First-principles data

Crystal & Symmetry & Case & Method & Result & experiment \\
\hline
RbK2Ag3P2 & R-3m & - & HSE06 & computed lowest direct bandgap 1.70 eV & - \\
C$_5$N$_4$ & I$\bar{4}$3m & - & HSE06 & computed lowest direct bandgap 8.32 eV; volumetric mass density 1.18 g/cm^3; decomposition energy ΔE$_d$ (compound minus competing phases) 774 meV atom⁻¹ & - \\
Zn$_2$SrO$_3$ & Immm & - & HSE06 & computed lowest direct bandgap 3.65 eV; computed band-gap energy (incl. SOC) 2.99 eV & - \\
Y3GaS6 & Cmc21 & - & HSE06 & computed lowest direct bandgap 3.08 eV; computed band-gap energy (incl. SOC) 3.05 eV & band gap 2.88 eV (powder, optical absorption edge) \\
HfZn$_2$O$_4$ & P4$_1$22 & - & HSE06 & computed lowest direct bandgap 4.59 eV; computed band-gap energy (incl. SOC) 4.59 eV; volumetric mass density 7.50 g/cm^3; decomposition energy ΔE$_d$ (compound minus competing phases) 74 meV atom⁻¹ & - \\
double perovskite TaAlSr$_2$O$_6$ & Fm$\bar{3}$m & - & r2SCAN0 & computed lowest direct bandgap 6.42 eV; computed band-gap energy (incl. SOC) 6.32 eV; volumetric mass density 6.85 g/cm^3; decomposition energy ΔE$_d$ (compound minus competing phases) -59 meV atom⁻¹ & - \\
bixbyite-type Tl$_2$O$_3$ & - & spin-restricted & r2SCANh & computed lowest direct bandgap 0.17 eV; volumetric mass density 10.35 g/cm^3 & Tl2O3 (Ia-3): density 10.19 g/cm³ (288 to 298 K, black form); Tl2O3 (avicennite, Ia-3): band gap 1.6 eV \\
AlGaAg$_2$S$_4$ & I$\bar{4}$ & - & HSE06 & computed lowest direct bandgap 2.74 eV & - \\
Bi$_2$CaTe$_4$ & R$\bar{3}$m & - & HSE06 & computed lowest direct bandgap 1.42 eV & - \\
AlInSeS$_2$ & P6$_1$ & - & HSE06 & computed lowest direct bandgap 2.99 eV; computed band-gap energy (incl. SOC) 2.91 eV; volumetric mass density 3.80 g/cm^3; decomposition energy ΔE$_d$ (compound minus competing phases) 22 meV atom⁻¹ & - \\
Cd$_2$Mg$_2$TeSe$_3$ & P$\bar{4}$m2 & - & r2SCAN+rVV10 & computed lowest direct bandgap 1.64 eV & - \\
ZnCd$_4$S$_5$ & R3m & - & HSE06+D3 & computed lowest direct bandgap 2.28 eV; computed band-gap energy (incl. SOC) 2.26 eV; volumetric mass density 4.79 g/cm^3; decomposition energy ΔE$_d$ (compound minus competing phases) 20 meV atom⁻¹ & - \\
BeZn$_3$S$_4$ & I$\bar{4}$2m & - & r²SCAN & computed lowest direct bandgap 3.37 eV & - \\
SnGa$_4$Sb$_2$Se & I$\bar{4}$2m & - & HSE06 & computed lowest direct bandgap 0.67 eV & - \\
MnTa2O6 & P42/mnm & - & HSE06 & computed lowest direct bandgap 3.12 eV & - \\
dolomite-type BaSnB$_2$O$_6$ & - & - & HSE06 & computed lowest direct bandgap 6.00 eV; computed band-gap energy (incl. SOC) 5.72 eV & - \\